First-principles data

Experimentally, YAlO3 (P63/mmc) has a volume of 12.34 Å³/atom (diffraction). YAlO3 (space group No. 26) was studied in HSE06 hybrid DFT, where its mean atomic volume equals 10.9 Å3/atom.
Within B3LYP, the point defect Bi_V in HfVO4 (space group No. 12) (on 1 of 6 sublattice sites) is found to have a calculated max. energy gap near E_F of 2.598 eV, a calculated HOMO-LUMO gap of 2.598 eV, a net spin magnetization integrated over the cell of 4 Bohr magnetons and a largest single-site spin moment (m_max) of 0.792 Bohr magnetons.
A two-dimensional crystal of SnGeO3 (space group No. 14) (layer count 2) was studied in vdW-DF3-opt2, where its electron affinity (EA) equals 4.02 eV.
The point defect Cd_Cu in Sr2CuO2At (space group No. 166) (on 1 of 4 sublattice sites) was studied in r2SCAN+rVV10, where its net spin magnetization integrated over the cell equals 1 Bohr magnetons and its largest single-site spin moment (m_max) equals 0.176 Bohr magnetons.